Calculated properties

As measured, CsGeCl3 (R3m) has a highest zone-centre phonon of 237 cm⁻¹ (powder, unpolarised Raman). When cubic perovskite CsGeCl$_3$ is calculated with rev-vdW-DF2 (remark: without LO-TO splitting), the ω$_{max}$(Γ) is 109 cm-1.
When orthorhombic K$_2$NaGaAs$_2$ (Ibam) (-2% biaxial strain in the (001) plane) is calculated with DFT (PBEsol) (remark: without LO-TO splitting), the ω$_{max}$(Γ) is 228 cm-1.
When YNi3 (Pm-3m) is calculated with DFT (PBEsol) (remark: without LO-TO splitting), the ω$_{max}$(Γ) is 242 cm-1.
When Zr2TiSnTe8 (P2/m) is calculated with MACE-MPA-0 (machine-learned potential) (remark: without LO-TO splitting), the ω$_{max}$(Γ) is 193 cm-1.
When unstrained Cs2PtCl6 (Fm-3m) is measured, the highest zone-centre phonon is 338.9 cm⁻¹ (low-temperature Raman). We ran r2SCAN meta-GGA on Cs2PtCl6 (Fm-3m, #225) (+1.5% strain applied along the [001] axis) (remark: without LO-TO splitting) and found that its ω$_{max}$(Γ) is 331 cm-1.
When TaZn2 (Fd-3m) is calculated with DFT (PBE) (remark: without LO-TO splitting), the ω$_{max}$(Γ) is 330 cm-1.
When monoclinic ordered Ge$_{0.25}$Si$_{0.75}$O$_2$ (C2/m) is calculated with DFT (PBEsol) (remark: without LO-TO splitting), the ω$_{max}$(Γ) is 897 cm-1.
When Cs2PdBr3Cl (Amm2) is calculated with DFT (PBEsol) (remark: without LO-TO splitting), the ω$_{max}$(Γ) is 305 cm-1.
When L12 ScIr$_3$ (on the lattice of ScPt3) is calculated with DFT (PBEsol) (remark: without LO-TO splitting), the ω$_{max}$(Γ) is 242 cm-1.
We ran MACE-MPA-0 (machine-learned potential) on monoclinic KNaH$_2$O$_2$ (Pm) (remark: without LO-TO splitting) and found that its ω$_{max}$(Γ) is 3718 cm-1.
We ran DFT (PBE) on trigonal LaAgZnAs$_2$ (P3m1) (+5.4% shear strain between [1-100] and [0001]) (remark: without LO-TO splitting) and found that its ω$_{max}$(Γ) is 187 cm-1.
We ran DFT (PBEsol) on B2 RuAl (-0.5% biaxial strain in the (111) plane) (remark: without LO-TO splitting) and found that its ω$_{max}$(Γ) is 331 cm-1.
When monoclinic NaOH is calculated with r2SCAN meta-GGA (remark: without LO-TO splitting), the ω$_{max}$(Γ) is 3806 cm-1.
When tetragonal HgP$_2$ (P4$_3$2$_1$2) is calculated with DFT (PBEsol) (remark: without LO-TO splitting), the ω$_{max}$(Γ) is 461 cm-1.
We ran DFT (PBE) on rhombohedral ordered PbTe$_{0.5}$S$_{0.5}$ (R$\bar{3}$m) (-1.5% biaxial strain in the (0001) plane) (remark: without LO-TO splitting) and found that its ω$_{max}$(Γ) is 162 cm-1.
We ran DFT-LDA on rocksalt ScAs (Fm$\bar{3}$m) (+2% biaxial strain in the (001) plane, other dimensions held) (remark: without LO-TO splitting) and found that its ω$_{max}$(Γ) is 258 cm-1.